At the r2SCAN+rVV10 level, BiCu₂O₄ (No. 88) shows a density ρ of 8.29 g/cc, a decomposition energy (negative if stable) of -32 meV atom⁻¹ and a cohesive energy per atom of 4.17 eV/atom.
At the r2SCAN level, Mo3Mn4Al (R-3m) shows a density ρ of 7.72 g/cc, a decomposition energy (negative if stable) of 155 meV atom⁻¹, a cohesive energy per atom of 4.15 eV/atom and a density of states at the Fermi level of 0.71 per eV per atom.
At the r2SCAN+U level, SrCa3MnO5 (P21/m) shows a volume of 14 Å³/atom.
According to PBE, GaCr₃Se₆ (No. 157) has a highest magnetic moment on any atom of 2.81 Bohr magnetons, a magnetization of 0.45 T, a magnitude of the spin polarisation P at the Fermi energy of 100 % and an E(lowest non-FM order) − E(FM) of 1 meV per magnetic atom.
At the r2SCAN+rVV10 level, RbOH·4H₂O (No. 35) shows a density ρ of 2.40 g/cc, a decomposition energy (negative if stable) of 31 meV atom⁻¹ and a cohesive energy per atom of 3.56 eV/atom.
According to PBEsol, TlTcO₃ (No. 227) has a formation energy from the elements of -1.3 eV/atom.
At the r2SCAN+rVV10 level, Ba2CrRuO6 (Fm-3m) shows a magnetic moment per atom of 0.0 μB per atom.
At the HSE06 level, Tl₃ScF₆ (No. 128) shows a calculated band-gap energy of 4.4 eV.
According to r2SCAN+rVV10, TlFeSe₂ (No. 12) has a density ρ of 6.70 g/cc, a decomposition energy (negative if stable) of -71 meV atom⁻¹ and a cohesive energy per atom of 3.63 eV/atom.
At the PBEsol+DMFT at 600 K with a fixed double counting, paramagnetic level, Ti₃CdH (No. 221) shows a band gap of the paramagnetic state from DMFT of 0.0 eV, a m*/m_band (DMFT) of 1.3, a DMFT Sommerfeld coefficient per mole of formula units of 8.5 mJ/(mol K²), a largest unscreened (instantaneous) local moment along one axis within DMFT of 1.70 Bohr magnetons and a largest long-lived local moment of the paramagnet along a single axis from dynamical mean-field theory of 0.2 Bohr magnetons.
According to r2SCAN+U, LiBa₂NiO₄ (No. 82) has a formation energy from the elements of -2.0 eV/atom.
At the PBEsol level, Cs₂AgF₆ (No. 63) shows a density ρ of 4.74 g/cc.
According to r2SCAN+U, AgMnF₃ (No. 12) has a volume of 14 Å³/atom.
According to r2SCAN, LuWO4Cl (P-1) has a formation energy from the elements of -2.8 eV/atom.
At the HSE06 level, Cs₄Hf₃Se₁₄ (No. 15) shows a calculated band-gap energy of 2.5 eV.
According to r2SCAN+rVV10, Hg₂HfF₆ (No. 15) has a formation energy from the elements of -2.9 eV/atom.
According to r2SCAN, CsBaAs (No. 129) has a density ρ of 4.17 g/cc, a decomposition energy (negative if stable) of 34 meV atom⁻¹ and a cohesive energy per atom of 2.82 eV/atom.
At the mBJ level, rock-salt silver bromide (No. 225) shows a calculated TB-mBJ direct–fundamental bandgap difference ΔE_g of 1.9 eV.
According to r2SCAN, CuBe₂BS₄ (No. 31) has a density ρ of 3.21 g/cc, a decomposition energy (negative if stable) of 5 meV atom⁻¹ and a cohesive energy per atom of 4.52 eV/atom.
According to r2SCAN+U+rVV10, LiNiWCl₆ (No. 17) has a highest magnetic moment on any atom of 1.93 Bohr magnetons and a magnetization of 0.29 T.
At the r2SCAN level, K₃BeF₅ (No. 140) shows a density ρ of 2.73 g/cc, a decomposition energy (negative if stable) of -3 meV atom⁻¹ and a cohesive energy per atom of 4.43 eV/atom.
At the r2SCAN+U level, CoFe2TcO6 (R3) shows a highest magnetic moment on any atom of 3.91 Bohr magnetons, a magnetization of 0.00 T and an E(lowest non-FM order) − E(FM) of -216.2 meV per magnetic atom.
At the r2SCAN+rVV10 level, rubidium tribromide (No. 166) shows a density ρ of 4.05 g/cc, a decomposition energy (negative if stable) of 31 meV atom⁻¹ and a cohesive energy per atom of 2.35 eV/atom.
At the r2SCAN+rVV10 level, Na7Sb6S13 (P-1) shows a calculated band-gap energy of 0.0 eV.
At the r2SCAN level, MnCl2 (P-31m) shows a magnetic moment per atom of 0.6 μB per atom.
At the LAK level, KZn4P3 (R-3m) shows a magnetic moment per atom of 0.0 μB per atom.
According to r2SCAN+D4, LuCuTe₂ (No. 156) has a volume of 27 Å³/atom.
At the PBE level, silver metaphosphate (No. 82) shows a volume of 26 Å³/atom. When AgPO3 (P21/c) is measured, the volume is 13.24 Å³/atom (293 K, diffraction).
At the r2SCAN+rVV10 level, Rb₃VCl₅ (No. 11) shows a volume of 28 Å³/atom.
At the r2SCAN level, Na₂Tl₃MnS₄ (No. 1) shows a calculated minimum vertical gap between the valence and conduction bands of 0.29 eV.
According to r2SCAN, Hf₂MnIn (No. 225) has a magnetic moment per atom of 0.0 μB per atom.
According to r2SCAN, Sr2NiRhO6 (Fm-3m) has a magnetic moment per atom of 0.0 μB per atom.